RbSn2F5 (space group Cm)
functional: r2SCAN+rVV10
magnetic moment: 0.00 μB per atom

NbPO5 (space group P1)
functional: r2SCAN
formation energy: -2.65 eV per atom

K2Al2Sb2O7 (space group P-3m1)
functional: r2SCAN
hole mass in the heaviest direction: 7.91 mₑ
holes' distance to the next band at their edge: 0.38 eV
least vertical distance from the electrons' band to the next, near its edge: 1.35 eV
holes' least distance to the next band, among the states near their edge: 0.26 eV

BaS2 (space group C2/c)
functional: r2SCAN+rVV10
volume: 29.2 Å³ per atom
measured: volume 29.04 Å³/atom (diffraction)

LiCaN (space group P42/mmc)
functional: r2SCAN
mean energy of the longitudinal polar phonons: 60 meV

K2NiF4-type Ba2PbO4
functional: a calculation of effective masses (r2SCAN on HSE06's structure, without spin-orbit coupling)
mean hole mass: 1.96 mₑ
density-of-states mass of the electrons: 0.47 mₑ
electron mass in the lightest direction: 0.44 mₑ
electron mass in the heaviest direction: 0.50 mₑ
electrons' distance to the next band at their edge: 2.99 eV
density-of-states mass of the holes: 6.96 mₑ

β-GaTe
functional: r2SCAN+rVV10, averaged at 300 K
mean hole mass: 0.30 mₑ
measured: GaTe (C2/m): hole mass 0.6 m_e (single crystal, density-of-states mass from a fit to Hall data)

CoSeBr (space group Pmmn)
functional: r2SCAN+rVV10, for the best-conducting or the mean polarisation
energy of the lowest plasmon for the best-conducting or the mean polarisation: 22.09 eV

Cs2Au2Hg (space group Cm)
functional: optB86b-vdW
density: 7.32 g/cm³

MgSi(PO4)2 (space group C2/m)
functional: r2SCAN
volume: 10.0 Å³ per atom

dolomite-type BaSn(BO3)2
functional: PBEsol
magnetic moment: 0.00 μB per atom

double perovskite Ba2CaTeO6
functional: r2SCAN
highest vibration at Γ, without the longitudinal shift: 745 cm⁻¹
strongest Raman line between 700 and 1400 cm⁻¹: 745 cm⁻¹
scattering efficiency of the strongest Raman line between 700 and 1400 cm⁻¹: 141.2 10⁻⁹ per cm and steradian
scattering efficiency of all the Raman lines between 700 and 1400 cm⁻¹, longitudinal ones aside: 141.2 10⁻⁹ per cm and steradian
share of the strongest Raman line between 700 and 1400 cm⁻¹ in the spectrum's area: 53 %
measured: highest zone-centre phonon 748 cm⁻¹ (powder, Raman)

Zn2GeSe4 (space group P-42m)
functional: perturbation theory for the dielectric response (r2SCAN)
electronic permittivity behind the polarons: 7.19

Ga3Si5P2 (space group Pmm2)
functional: r2SCAN
density: 3.33 g/cm³
energy above competing phases: 39 meV/atom
cohesive energy: 4.03 eV/atom
states at Fermi level: 0.09 per eV per atom

SrGe2P2 (space group P42mc)
functional: r2SCAN
volume: 23.6 Å³ per atom

Zr3TeSe3 (space group P63/m)
functional: r2SCAN
volume: 27.2 Å³ per atom